DFT (PBE) predicts that B2AsSb in P3m1 has a unit-cell parameter a of 3.560 Å, a c lattice constant of 5.893 Å, a density ρ of 5.604 g cm⁻³, an average distance from each atom to its closest neighbor of 2.139 Å and a mean separation ⟨d⟩ between arsenic and its 4 closest neighbors of 2.144 Å.
PBE+D3(BJ) predicts that GeAsSe in Pnna has a unit-cell parameter a of 5.111 Å, a lattice parameter b of 10.20 Å, a c lattice constant of 11.51 Å, a density ρ of 5.016 g cm⁻³, an average distance from each atom to its closest neighbor of 2.413 Å and a mean interlayer d-spacing of 5.757 Å. In the lab, GeAsSe (Pnna) shows a = 5.062, b = 10.117, c = 11.687 Å (diffraction, on the paper's own axes) and a density of 5.03 g/cm³ (X-ray density, X-ray diffraction).
DFT (PBEsol) gives a sheet of TlGaSeTe a unit-cell parameter a of 4.035 Å and a geometric thickness (center to center of the outermost atoms) of 5.253 Å.
DFT (PBEsol) predicts that wurtzite GaP in P63mc (under -0.75% of biaxial strain in the (0001) plane) has a unit-cell parameter a of 3.804 Å and a c lattice constant of 6.337 Å. As measured, GaP (P63mc) has a = 3.842, c = 6.335 Å (nanostructure, synchrotron X-ray diffraction).
r2SCAN meta-GGA gives RuCo2NiSi8 in Cmmm a unit-cell parameter a of 7.595 Å, a lattice parameter b of 10.99 Å, a c lattice constant of 3.787 Å, a density ρ of 5.275 g cm⁻³, an average distance from each atom to its closest neighbor of 2.312 Å and a mean separation ⟨d⟩ between cobalt and its 8 closest neighbors of 2.303 Å.
DFT (PBEsol) predicts that a Sb atom occupying a Si lattice site (Sb_{Si}) in beta-yttrium disilicate (1 in 6) has a unit-cell parameter a of 6.912 Å, a lattice parameter b of 9.041 Å, a c lattice constant of 4.805 Å, an average distance from the dopant site to its 4 nearest neighbors of 1.962 Å and a relative change in mean atomic volume of 2.567 %.
DFT (PBE) predicts that InAlPSb in P3m1 has a unit-cell parameter a of 4.301 Å and a c lattice constant of 7.050 Å.
rev-vdW-DF2 predicts that Sb substituting for Cr in CrSiTe3 in R-3 (1 in 6) has a unit-cell parameter a of 6.882 Å, a c lattice constant of 20.59 Å, an average distance from the dopant site to its 6 nearest neighbors of 3.053 Å and a relative change in mean atomic volume of 2.945 %.